HSE06 gives trigonal bismuth sulfobromide (space group No. 156) a computed minimum direct energy gap of 2.35 eV. Measurements on BiSBr (Pnma) find a smallest direct gap of 2.03 eV (film, photothermal deflection spectroscopy).
HSE06 gives Cs2MgCdCl6 (space group P-3m1) a computed minimum direct energy gap of 5.66 eV.
HSE06 predicts that monoclinic LiMgCd3P3 (space group No. 8) has a computed minimum direct energy gap of 1.21 eV.
HSE06 predicts that rhombohedral lithium zinc vanadate (space group No. 146) has a computed minimum direct energy gap of 5.08 eV.
HSE06 gives rhombohedral sodium hydrogen sulfide (space group No. 160) a computed minimum direct energy gap of 4.51 eV.
HSE06 predicts that tetragonal Tl2SrCl4 (space group No. 139) has a computed minimum direct energy gap of 4.57 eV.
HSE06 gives monoclinic TmAg2AsS4 (space group No. 3) (remark: 4f levels left out) a computed minimum direct energy gap of 2.23 eV.
HSE06 gives monoclinic ZnIBr (space group No. 9) a computed minimum direct energy gap of 4.04 eV.
HSE06 gives rhombohedral CuNbBr3Cl3 (space group No. 146) a computed minimum direct energy gap of 1.56 eV.
HSE06 gives trigonal Mg2Sn(CN2)N2 (space group No. 164) a computed minimum direct energy gap of 3.97 eV.
r²SCAN+rVV10 predicts that Cs2P3 (space group Fmmm) has a computed minimum direct energy gap of 1.01 eV.
HSE06 gives orthorhombic InAl2N3 (space group No. 36) a computed minimum direct energy gap of 3.54 eV.
HSE06 gives BaPb3S4 (space group Pm-3m) a computed minimum direct energy gap of 1.08 eV.
HSE06 predicts that rhombohedral Ac2GaRhO6 (space group No. 148) has a computed minimum direct energy gap of 2.76 eV.
r²SCAN+rVV10 gives hexagonal Ba2NI (space group No. 194) a computed minimum direct energy gap of 1.62 eV.
HSE06 gives SrAl2Te4 (space group I422) a computed minimum direct energy gap of 2.33 eV.
HSE06 predicts that rhombohedral Tl2Zn3SeS4 (space group No. 160) has a computed minimum direct energy gap of 1.91 eV.
HSE06 gives tetragonal Sr2MnZnSb2F2 (space group No. 115) a computed minimum direct energy gap of 1.77 eV.
PBEsol gives CsAgO (space group Cmcm) a computed minimum direct energy gap of 1.43 eV.
HSE06 predicts that rhombohedral BaPtS6 (space group No. 148) has a computed minimum direct energy gap of 1.57 eV.
HSE06 gives tetragonal strontium fluoroiodide (space group No. 129) a computed minimum direct energy gap of 5.47 eV.
HSE06 gives Pb2TeI2 (space group P3m1) a computed minimum direct energy gap of 1.94 eV.
HSE06 gives monoclinic ZnGa2SnP4 (space group No. 6) a computed minimum direct energy gap of 1.64 eV, a volumetric mass density of 4.31 g/cm³ and an energy relative to the most stable decomposition products of 22 meV per atom.
HSE06 predicts that tetragonal KHCl2 (space group No. 140) has a computed minimum direct energy gap of 7.01 eV.
HSE06 gives tetragonal magnesium nickel hydride (space group No. 121) a computed minimum direct energy gap of 2.72 eV. In experiments on Mg2NiH4 (low-temperature monoclinic, C2/c), the band gap is 1.68 eV (powder, resistivity and reflection).
HSE06 gives RbSbSiO5 (space group Pna21) a computed minimum direct energy gap of 4.94 eV.
HSE06 gives orthorhombic KNaTe (space group No. 62) a computed minimum direct energy gap of 2.89 eV.
HSE06 predicts that monoclinic In2TeSe2 (space group No. 9) has a computed minimum direct energy gap of 1.61 eV.
r²SCAN+rVV10 gives orthorhombic Cs2AuSb (space group No. 63) a computed minimum direct energy gap of 1.50 eV.
HSE06 predicts that orthorhombic potassium tetrafluoroaluminate (space group No. 38) has a computed minimum direct energy gap of 9.64 eV.
PBEsol gives monoclinic Ba2TiOF6 (space group No. 9) a computed minimum direct energy gap of 3.98 eV.
HSE06 gives PbSnSe2 (space group R-3m) a computed minimum direct energy gap of 0.13 eV.